DFT (r2SCAN) gives the (011) surface of Y2Ta3Ge4 (P21/c) a WF of 3.6 eV.
DFT (r2SCAN) predicts that VHf16Sc7N16 (Fmmm, orthorhombic) (spin-restricted) has a crystallographic density Dx of 10.33 g/cm3, an E_coh of 6.83 eV per atom and an electronic DOS g(EF) of 0.423 per eV per atom.
DFT (r2SCAN) gives HfMgNa2O4 (P2/m, monoclinic) a volume of 11 Å³/atom.
DFT (r2SCAN) gives OsSr2H6 (Fm-3m, cubic) a formation enthalpy of -0.7 eV per atom.
DFT (r2SCAN) predicts that Chevrel-phase Mo3Se4 has a G of 20 GPa and a modulus of elasticity of 50 GPa.
r²SCAN+D4 gives Sb2AsSe2 (C2/m, monoclinic) a net spin moment of 0.0 Bohr magnetons per atom.
DFT (r2SCAN) gives the (100) face of Mo2WTi3B4 (Amm2, orthorhombic) a surface energy per unit area of 3.5 J/m^2.
hybrid DFT (HSE06) gives SmCuO2 (R-3m) a volume of 17 Å³/atom. Experimentally, it has a volume of 16.51 Å³/atom (diffraction).
DFT (r2SCAN) predicts that a dilute solid solution of gold in TiZr2C3 (P-3m1, trigonal) has a solution energy of Au of 1.74 eV, a solution energy of Au referenced to its chemical potential at saturation of 2.16 eV and a relaxation volume of the Au solute of 17.0 Å3.
r²SCAN+U predicts that Ho8Cr7O32N (I222, orthorhombic) has a formation enthalpy of -2.7 eV per atom.
DFT (r2SCAN) gives the (001) face of lanthanum monogermanide (LaGe) (Pnma, orthorhombic) a NH3 adsorption energy ΔE_ads in the molecular state from r2SCAN of -0.82 eV.
DFT (r2SCAN) predicts that MgCaSi2N4 (I-4, tetragonal) has a net spin moment of 0.0 Bohr magnetons per atom.
DFT (r2SCAN) predicts that the (111) face of Cr8CaSr7O32 (P1, triclinic) (spin-restricted) has a surface energy per unit area of 0.4 J/m^2.
DFT (r2SCAN) gives GaCo3C (Pm-3m, cubic) a formation enthalpy of 0.0 eV per atom.
RPBE predicts that the (100) face of VFeTe2 (P2_1/c, monoclinic) has a CO adsorption energy (RPBE) of -0.012 eV.
r²SCAN (on a learned potential's structures, which DFT didn't relax again where its forces were small, with any size correction from that potential's own relaxations) predicts that AlNdSrO4 (I4mm, tetragonal) (ion: H, by: interstitial, directions: 3) has a 3D migration barrier of interstitial H of 1.067 eV.
revTPSS predicts that Fe3W3C (Fd-3m, cubic) has a volume of 12 Å³/atom.
DFT (r2SCAN) predicts that BeGd2EuO5 (Pnma, orthorhombic) has a surface energy weighted by Wulff facet area fractions of 1.01 J/m^2, a fractional area of the dominant set of symmetry-equivalent faces on the Wulff polyhedron of 35 %, a flatness of the crystal's equilibrium form of 1.25, an elongation of the Wulff shape of 1.043, a Wadell sphericity of the Wulff polyhedron of 0.94 and an energy of formation of a 5 nm nanocrystal of -3.220 eV per atom.
DFT (r2SCAN) gives the (132) face of BeCd4Te5 (I-4, tetragonal) a surface energy per unit area of 0.3 J/m^2.
r²SCAN+rVV10 predicts that Ca3C3Br2 (Cmcm) has a net spin moment of 0.0 Bohr magnetons per atom.
the study of adsorption in HSE06+D4 (starting from r²SCAN's structures) predicts that the (110) surface of PtAu3Ga8 (Pm-3m) (remark: on one of two sides that nearly tie) has an energy change on hydrogen adsorption using the HSE06 hybrid functional with Grimme's D4 dispersion of -0.132 eV and an E_ads(H) − E_ads(CO) (HSE06+D4) of 0.97 eV.
DFT (r2SCAN) predicts that the (011) face of NiHo2Si3 (Fmmm, orthorhombic) (spin-restricted) has a surface energy per unit area of 1.7 J/m^2.
r²SCAN+rVV10 gives the (11-20) face of Mo2Te3Se (P3m1, trigonal) a surface energy per unit area of 1.2 J/m^2.
r²SCAN+rVV10 predicts that RhHf6Mo11O48 (Cm) (remark: the magnetic order is undecided) has a maximum magnetic moment on an individual atom of 0.32 μB, a saturation magnetic polarisation Js of 0.01 T and a magnetic energy difference ΔE = E_other − EFM (lowest-energy other order) of 0.0 meV per magnetic atom.
DFT (r2SCAN) gives orthorhombic perovskite calcium titanium oxide a formation enthalpy of -3.4 eV per atom. As measured, CaTiO3 (Pnma) has a formation enthalpy of -1658.5 kJ/mol (perovskite, 298 K).
DFT (r2SCAN) gives W7CuY16O48 (P1, triclinic) (remark: the magnetic order is undecided) a maximum magnetic moment on an individual atom of 0.51 μB, a saturation magnetic polarisation Js of 0.01 T and a magnetic energy difference ΔE = E_other − EFM (lowest-energy other order) of 0.0 meV per magnetic atom.
DFT (r2SCAN) predicts that GaInO2 (R-3m, rhombohedral) has an elongation of the Wulff shape of 1, a flatness of the crystal's equilibrium form of 1.88, a fractional area of the dominant set of symmetry-equivalent faces on the Wulff polyhedron of 33 %, a surface energy weighted by Wulff facet area fractions of 0.84 J/m^2, an energy of formation of a 5 nm nanocrystal of -1.551 eV per atom and a Wadell sphericity of the Wulff polyhedron of 0.865.
DFT (r2SCAN) gives the (101) face of CoZrAs (Pnma, orthorhombic) a WF of 3.4 eV.
DFT (r2SCAN) gives H in an interstitial position in Zr4SiC3 (P6_3/mmc, hexagonal) a binding energy Eb of one inserted H atom of -0.17 eV, a ΔV on adding one H atom of 1.4 Å3 and a ΔM_tot of the cell on adding one H atom of 0.00 μB.
DFT (r2SCAN) predicts that a neutral O-site vacancy in cation-ordered rock-salt lithium orthoniobate has a vacancy-induced Δμ_tot of 0.00 μB.
RPBE gives the (101) face of CuPt2La3 (Pnma, orthorhombic) (remark: on (101), next to La) an activation barrier Ea for N2(ads) dissociation calculated with the RPBE functional of 0.93 eV.
DFT (r2SCAN) predicts that Ga3OsBa (Pm-3m, cubic) has a net spin moment of 0.0 Bohr magnetons per atom.